* CuO (F-43m): DFT (PBE) bulk modulus B_0 135 GPa
* trigonal tantalum niobium vanadium nitride (TaNbVN₃) (P3m1): PET-OMat-S (machine-learned potential) bulk modulus B_0 319 GPa
* CaV2O6 (Fm-3m), on the lattice of CaTa2O6: DFT (PBE) bulk modulus B_0 79 GPa; vs measured: CaV2O6 (C2/m): bulk modulus 49.1 GPa (powder, high-pressure synchrotron X-ray diffraction)
* cubic lead tin oxide (Pb₃SnO) (Pm-3m): DFT (PBEsol) bulk modulus B_0 61 GPa
* rhombohedral strontium magnesium oxide (SrMgO₂) (R-3m), at 4 GPa: PET-MAD-S 1.6 (machine-learned potential) bulk modulus B_0 126 GPa
* orthorhombic ZrGe₂SiO₈ (Cmm2): PET-MAD-S 1.6 (machine-learned potential) bulk modulus B_0 242 GPa
* sperrylite (PtAs₂): MACE-MPA-0 (machine-learned potential) bulk modulus B_0 141 GPa; vs measured: bulk modulus 224 GPa (cubic pyrite, powder, synchrotron X-ray diffraction in diamond anvil cell)
* tetragonal lithium lanthanum ruthenium oxide (LiLaRu₂O₆) (P4/mmm): SevenNet-l3i5 (machine-learned potential) bulk modulus B_0 168 GPa
* IrNiSi (P63/mmc): PET-OMat-S (machine-learned potential) bulk modulus B_0 248 GPa
* orthorhombic magnesium cobalt oxide (MgCo₂O₄) (Pmmn): DFT (PBE) bulk modulus B_0 157 GPa
* monoclinic ordered InP₀.₆₂₅As₀.₃₇₅ (Pm): GFN1-xTB (tight binding) bulk modulus B_0 62 GPa
* rhombohedral intermetallic W₂Co₃Ag (R-3m): EAM (force field) bulk modulus B_0 223 GPa
* tetragonal YOCl: DFT (PBEsol) bulk modulus B_0 87 GPa
* tetragonal ordered Sc₀.₈Ga₀.₂N (I4/m): MACE-MPA-0 (machine-learned potential) bulk modulus B_0 196 GPa
* B20 NiSi: MACE-MPA-0 (machine-learned potential) bulk modulus B_0 188 GPa; vs measured: bulk modulus 161 GPa (powder, diamond anvil cell XRD at room temperature)
* B2AlN3 (I-4m2): DFT (PBE) bulk modulus B_0 291 GPa
* orthorhombic intermetallic CuNb (Cmcm): PET-MAD-S 1.6 (machine-learned potential) bulk modulus B_0 165 GPa
* orthorhombic Al₃As₂Sb (Imm2): DFT (PBEsol) bulk modulus B_0 65 GPa
* orthorhombic ordered Hg₀.₂₅Cd₀.₇₅S₀.₅Se₀.₅ (Pmm2): PET-MAD-S 1.6+D3(BJ) (machine-learned potential) bulk modulus B_0 56 GPa
* trigonal ordered Mg₀.₂₅Cd₀.₅Zn₀.₂₅O (P3m1): MACE-MPA-0+D3(BJ) (machine-learned potential) bulk modulus B_0 102 GPa
* antiperovskite Sc₃BPb: MACE-MPA-0 (machine-learned potential) bulk modulus B_0 64 GPa
* rhombohedral scandium carbide (Sc₄C₃) (R-3m): DFT-LDA bulk modulus B_0 130 GPa; vs measured: Sc4C3 (I-43d): bulk modulus 157 GPa
* cubic gallium antimonide (GaSb) (F-43m), lattice fixed to that of InSb: MACE-MPA-0 (machine-learned potential) bulk modulus B_0 14 GPa; vs measured: unstrained GaSb (F-43m): bulk modulus 55 GPa (crystalline)
* monoclinic ordered Ge₁.₅SnSi₀.₅N₄ (Pm): PET-OMat-S (machine-learned potential) bulk modulus B_0 151 GPa